First-principles data

Compound & Space group & System & measured & Method & Remark & Result \\
\hline
ZrSiC2 & P3m1 & - & - & MACE-MPA-0 (machine-learned potential) & - & shear modulus (Hill average) 28.33 GPa; Young's modulus (Hill average) 79.81 GPa; elastic constant C11 205.2 GPa; elastic constant C12 112.5 GPa; elastic constant C13 109.0 GPa; elastic constant C33 240.9 GPa \\
Ti$_{3}$SrBa$_{2}$O$_{9}$ & P4/mmm & - & - & PBEsol & doubtful & hole mass (harmonic mean over directions) 1.191 m_e \\
GeSi$_{5}$N$_{8}$ & Pm & uniaxial strain ε = -2.25% along [001] & - & PBE & - & volume 11 Å³/atom \\
CuMgF$_{3}$ & P2/m & - & - & PBE & - & lowest optical phonon at the zone centre (negative if imaginary) 75.89 cm⁻¹ \\
carbon dioxide (CO$_{2}$) & Fd-3m & - & CO2 (Pa-3): volume 14.82 Å³/atom (150 K, diffraction) & PBE & - & volume 11 Å³/atom \\
TiCo & Pm-3m & - & - & r²SCAN & doubtful & net moment 0.4 μB/atom \\
zirconium tetrachloride (ZrCl$_{4}$) & P2/c & pressurized to 4 GPa & ZrCl4 (P2/c) at ambient pressure: volume 27.82 Å³/atom (diffraction) & PET-MAD-S 1.6+D3(BJ) (machine-learned potential) & - & volume 23 Å³/atom \\
Li3Pb & Fm-3m & - & - & r2SCAN+D3(BJ) & - & calculated band gap 0.0 eV \\